[DFT (PBEsol)] TiWN2 (P-6m2): volume = 9.8 A^3/atom
[MACE-MPA-0 (machine-learned potential)] β-Mn2V2O7, under uniaxial strain of +1.2% in the [010] direction: volume = 13.5 A^3/atom [observed: unstrained Mn2V2O7 (C2/m): volume 12.85 Å³/atom (diffraction)]
[DFT (PBE)] Cs2Cd2Cl3I3 (P-4m2): volume = 37.4 A^3/atom
[r²SCAN+D3(BJ)-ATM] MoNbS4 (P-6m2): volume = 18.9 A^3/atom
[rigid-ion Morse (force field)] Li2O (Fm-3m), at 6 GPa: volume = 7.9 A^3/atom [observed: Li2O (Fm-3m) at ambient pressure: volume 8.23 Å³/atom (diffraction)]
[DFT (PBE)] FeTaO4 (F222): volume = 12.6 A^3/atom
[GFN1-xTB (tight binding)] fluorite-type CoSi2 (Fm-3m), (110) in-plane biaxial strain of -0.75%: volume = 13.6 A^3/atom [observed: unstrained CoSi2 (Fm-3m): volume 12.87 Å³/atom (diffraction)]
[PET-OMAD-S (machine-learned potential)] InGaS3 (R3c), (0001) in-plane biaxial strain of +0.8%: volume = 20.1 A^3/atom
[MEAM (force field)] hcp Li (P63/mmc), +1% uniaxial strain along [11-20]: volume = 21.3 A^3/atom [observed: unstrained Li (P63/mmc): volume 21.34 Å³/atom (78 K, diffraction)]
[MACE-MPA-0 (machine-learned potential)] HfTi2NbN4 (Pmm2), at a pressure of 1.5 GPa: volume = 10.4 A^3/atom
[r²SCAN+rVV10] ZrSiTe (P4/nmm), (100) in-plane biaxial strain of +1%: volume = 23.1 A^3/atom [observed: unstrained ZrSiTe (P4/nmm): volume 21.66 Å³/atom (295 K, diffraction)]
[DFT (PBEsol)] B1 GaN: volume = 9.6 A^3/atom [observed: GaN (P63mc): volume 11.52 Å³/atom (diffraction)]
[PBE+D3(BJ)] ordered In0.5Al0.5Se (Cm), under uniaxial strain of -2% in the [100] direction: volume = 24.3 A^3/atom
[DFT (r2SCAN)] Ti2Ru3RhAl2 (P4/mmm), (001) in-plane biaxial strain of +2%: volume = 14.3 A^3/atom
[RPBE] cuprite (Cu2O), (001) in-plane biaxial strain of +0.8%: volume = 14.0 A^3/atom [observed: unstrained Cu2O (Pn-3m): volume 12.96 Å³/atom (diffraction)]
[PET-MAD-S 1.6 (machine-learned potential)] w-BN (P63mc), (0001) in-plane biaxial strain of -3%: volume = 5.6 A^3/atom [observed: unstrained BN (F-43m): volume 5.91 Å³/atom (diffraction)]
[DFT (PBEsol)] InGa2P2As (P3m1): volume = 22.6 A^3/atom
[SevenNet-l3i5 (machine-learned potential)] MgCdSSe (P3m1): volume = 26.5 A^3/atom
[DFT (PBEsol)] 1T-PdSe2, at a pressure of 3 GPa: volume = 18.5 A^3/atom [observed: PdSe2 (Pbca) at ambient pressure: volume 21.20 Å³/atom (diffraction)]
[PBE+D3(BJ)] Hf2ZrSe3Te3 (P3m1), (0001) in-plane biaxial strain of -1%: volume = 26.1 A^3/atom
[DFT (PBE)] CdMgSe2 (P3m1): volume = 28.4 A^3/atom
[DFT (PBEsol)] Ba2TiRuO6 (P4/mmm), (001) in-plane biaxial strain of -3%: volume = 12.1 A^3/atom
[DFT (PBEsol)] CrMoO6 (P4/mmm), at 5 GPa: volume = 12.3 A^3/atom
[DFT (PBEsol)] TaNb3C4 (R-3m): volume = 11.0 A^3/atom
[PET-OMAD-S (machine-learned potential)] Sn2CSi5 (Cmm2): volume = 20.2 A^3/atom
[PET-OMAD-S+D3(BJ) (machine-learned potential)] In4Te2SeS (Cm): volume = 29.4 A^3/atom
[DFT (PBEsol)] LiGaO2 (R3m): volume = 10.8 A^3/atom [observed: LiGaO2 (Pna21): volume 10.75 Å³/atom (diffraction)]
[DFT (PBEsol)] BaCaTi2O6 (P4mm): volume = 12.1 A^3/atom
[DFT (PBEsol)] Hf2Sn2S7Se (Cm), under uniaxial strain of +2% in the [001] direction: volume = 23.4 A^3/atom
[PET-OMat-S (machine-learned potential)] NiPdRh4S8 (F-43m), (001) in-plane biaxial strain of -1.2%: volume = 16.8 A^3/atom
[MACE-MPA-0 (machine-learned potential)] MgSiO3 (R3c): volume = 8.7 A^3/atom [observed: MgSiO3 (Pbca): volume 10.40 Å³/atom (diffraction)]
[PET-OMat-S (machine-learned potential)] La2MnSnO6 (C2/m): volume = 14.0 A^3/atom